chalcopyrite MgGeP₂ by MS0 -> volume 22 Å³ per atom
ScIrCoIn (space group F4̄3m) by optB86b-vdW -> volume 16 Å³ per atom
Zn₄InGaO₇ (space group P6₃/mmc), +2% strain applied along the [11̄00] axis by PBEsol (remark: doubtful) -> total (electronic + ionic) dielectric constant 11
RbRaF₆ (space group Pm3̄), -1% strain applied along the [001] axis by PET-MAD-S 1.6 (machine-learned potential) (remark: doubtful: the cells may differ in a second way, such as a distortion that only some of them made, so their differences needn't come from the stated change; without LO-TO splitting) -> top zone-centre optical mode 263 cm-1
HgMnSe₂ (space group R3m) by PBEsol (remark: not the ground state) -> DOS near E_F (about ±0.2 eV) 0.076 states/eV per atom, degree of spin polarisation around E_F 14.86 %, maximum site-projected spin moment 4.364 μB
Au₃Cu₅ (space group Cmmm), 3 GPa by WC -> computed E_gap 0.0 eV
CaZrHf₂O₇ (space group C2), +2% biaxial (001) strain at constant perpendicular cell length by PET-MAD-S 1.6 (machine-learned potential) -> lowest ω_opt(Γ) (< 0 if imaginary) 59.44 cm-1
H₂Cd₂O₃ (space group P3̄m1) by DD-RSH-CAM -> computed E_g (direct) 3.569 eV
HfTiSe₂Te₂ (space group P2/m), -2% strain applied along the [010] axis by LDA (VWN) -> computed E_gap 0.0 eV
sphalerite (ZnS) by TPSS -> volume 20 Å³ per atom; vs expt.: volume = 19.84 Å³/atom (diffraction)
MgLa2SiO6 (space group R-3) by HSE06 -> computed E_gap 5.4 eV
Ta₂NbWRu₂ (space group Cmmm) by HSE12s -> computed E_gap 0.0 eV
Mg₄HgZnTe₆ (space group P3m1), with the lattice vectors of Cd₄HgZnTe₆ by HSE06 (remark: without LO-TO splitting) -> top zone-centre optical mode 270 cm-1
Pb₂MgCrO₆ (space group I4/m) by PBEsol -> formation energy from the elements -1.7 eV/atom
LaRhGe₃ (space group Fmm2) by HSE06 -> DOS near E_F (about ±0.4 eV) 0.257 states/eV per atom
Li₄TiS₄ (space group I4̄2m) by PBEsol+SOC -> lowest ω_opt(Γ) (< 0 if imaginary) 110.7 cm-1
MgScCu₂ (space group Fm3̄m) by PBEsol -> volume 16 Å³ per atom
LiAgPb₂I₆ (space group R3), 6 GPa by PBEsol -> volume 30 Å³ per atom
Hg2Zn3S2Te3 (space group R3m) by Stillinger-Weber (force field) -> volume 27 Å³ per atom
Ge₂SSe₃ (space group C2) by PET-OMat-S (machine-learned potential) -> volume 29 Å³ per atom
TiSe (space group P-6m2) by r2SCAN -> DOS near E_F (about ±0.2 eV) 0.193 states/eV per atom, Fermi velocity averaged over the Fermi surface 2.271 10⁵ m/s
ZrMoGe₂Sb₂ (space group P4mm) by optB86b-vdW -> volume 20 Å³ per atom
InAl₂P₂N (space group P3m1) by WC -> computed E_gap 0.0 eV
Mg3ZnSe4 (space group R-3m) by mBEEF -> conduction-band effective mass 0.29 mₑ